Calculated properties

DFT-HSE06 predicts that GdO4Pa (space group I41/amd, No. 141) has a calculated band gap of 4.4 eV.

DFT-HSE06 predicts that CuBS2 (space group Pna21) has a calculated band gap of 2.9 eV. Experimentally, CuBS2 (I-42d) has an optical gap of 3.61 eV (at an unstated temperature, by diffuse reflectance, on a powder).

G0W0 with spin-orbit coupling gives NbO8Sb3 (space group Pc, No. 7) a calculated band gap of 3.6 eV.

DFT-HSE06 predicts that LiSr2Mg2ScN4 (space group P21) has a calculated band gap of 2.8 eV.

DFT-HSE06 gives As2MgO10SnTi (space group P-1, No. 2) a calculated band gap of 4.8 eV.

r²SCAN+rVV10 predicts that W3F16 (space group P-1) has a calculated band gap of 1.5 eV.

DFT-r2SCAN gives SnSi2O6 (space group C2) a calculated band gap of 4.1 eV.

r²SCAN+rVV10 gives Cl4Nb (space group C2/m, No. 12) a calculated band gap of 1.2 eV.

DFT-HSE06 predicts that baddeleyite O2Ti has a calculated band gap of 3.8 eV. In the lab, O2Ti (phase not stated) shows a band gap of 3.1 eV (approximate).

DFT-HSE06 gives BaK2O4Ra2 (space group C2/m, No. 12) a calculated band gap of 2.3 eV.

GW (G₀W₀@r²SCAN) gives AuInSe2 (space group I-42m) (start: r²SCAN) a calculated band gap of 2.8 eV.

HSEsol predicts that AcCa2I4P (space group P3m1, No. 156) has a calculated band gap of 2.7 eV.

r²SCAN+rVV10 predicts that Ba6Bi3O (space group Cmc21, No. 36) has a calculated band gap of 0.0 eV.

DFT-HSE06 predicts that TlScZr2Se6 (space group P-31m) has a calculated band gap of 1.4 eV.

DFT-HSE06 predicts that Rb4NaY2TaO8 (space group Cmce) has a calculated band gap of 4.6 eV.

r²SCAN+rVV10 predicts that BaYO2 (space group R-3m) has a calculated band gap of 0.0 eV.